Calculated properties

At the r2SCAN+rVV10 level, BeGa2Te2 (P-4m2) shows a computed band gap of 0.55 eV.
When TiNi (Pm-3m) is measured, the Young's modulus is 83 GPa (austenite, approximate value). When TiNi (phase not stated) is measured, the shear modulus is 27 GPa (parent (austenite) phase). According to DFT (r2SCAN), B2 TiNi has a shear modulus of 34.5 GPa and a Young's modulus of 97 GPa.
According to a fit to the RPA's screening (on r2SCAN's bands), Rb₂GeF₆ (P6₃mc) has an inverse range of the screening of 1.44 Å⁻¹.
According to DFT (r2SCAN), ordered In₀.₅Ga₀.₅N (Pna2₁) has a density of 6.63 g/cm³, an energy above competing phases of 16 meV/atom and a cohesive energy of 4.06 eV/atom.
According to r2SCAN+rVV10, BaIn2Te4 (Cccm) has a formation energy of -0.96 eV per atom.
In the lab, VN (Fm-3m) shows a formation enthalpy of -217.2 kJ/mol (298 K). According to DFT (r2SCAN), VN (P-43m) (no spin) has a formation energy of -1.18 eV per atom.
According to DFT (r2SCAN), Ba2ScCrN4 (Cmcm) has a magnetic moment of 0.12 μB per atom.
According to DFT (r2SCAN), a (312)-oriented Cm₆NiSb₂ surface (Immm) has a surface energy of 0.82 J/m².
In experiments on TiO (C2/m), the volume is 10.80 Å³/atom (diffraction). At the r2SCAN+U level, monoclinic TiO (C2/m) shows a volume of 11.1 Å³ per atom.
According to DFT (r2SCAN), MgTi₂VN₄ (P2/c) has a formation energy of -1.61 eV per atom.
According to r2SCAN+rVV10, GeMoO5 (C2/c) (no spin) has a formation energy of -1.86 eV per atom.
At the the RPA on the bulk modulus (on r2SCAN's orbitals) level, RhTi₄N₃ (P6₃/mmc) shows a bulk modulus by the RPA of 248 GPa.
According to r2SCAN+rVV10, BiGeSe₄ (P3) has a magnetic moment of 0.00 μB per atom.
According to r2SCAN with spin-orbit coupling in second variation, FePt₂ (I4/mmm) has an orbital moment of the most magnetic atom in r2SCAN of 0.045 μB.
At the r2SCAN+rVV10 level, BiRu₂O₅ (Pnn2) shows a volume of 12.2 Å³ per atom.
According to DFT (r2SCAN), ScMo₂N₃ (Cmcm) has a formation energy of -1.01 eV per atom.
According to DFT (r2SCAN), Cu₃GaO₆ (P-3m1) has a formation energy of -0.85 eV per atom.
At the DFT-PBEsol level, ZrNb₂N₂ (P6₃/mmc) shows a shear modulus of 115.4 GPa and a Young's modulus of 302 GPa.
According to r2SCAN+DMFT at 600 K with a fixed double counting, Hg₆TiV₂S₆ (R-3) (double counting: fixed, bands: r2scan, kelvin: 600) has a magnetic ions' share of the states at the poorer edge of the gap by DMFT, taken as 0 if there is no gap or a wide band sets it of 0.00 %.
When GaSe (hexagonal) is measured, the density is 5.03 g/cm³ (300 K). According to r2SCAN+rVV10, GaSe (P4₂/ncm) has a density of 5.37 g/cm³, an energy above competing phases of 147 meV/atom and a cohesive energy of 3.39 eV/atom.
At the r2SCANh level, Mg₃W₂H₁₈ (P-3) shows a computed least direct gap of 5.36 eV, a density of 4.12 g/cm³ and an energy above competing phases of -6 meV/atom.
According to DFT (r2SCAN), AlCr₄Se₈ (F-43m) has a computed band gap of 0.00 eV.
According to r2SCAN+U, BaNi₂TiO₆ (P1) (remark: the magnetic order is undecided) has a largest atomic moment of 1.70 μB and a magnetisation of 0.00 T.
At the DFT (r2SCAN) level, CaCr₂O₄ (Pmma) shows a shear modulus of 66 GPa and a Young's modulus of 171 GPa.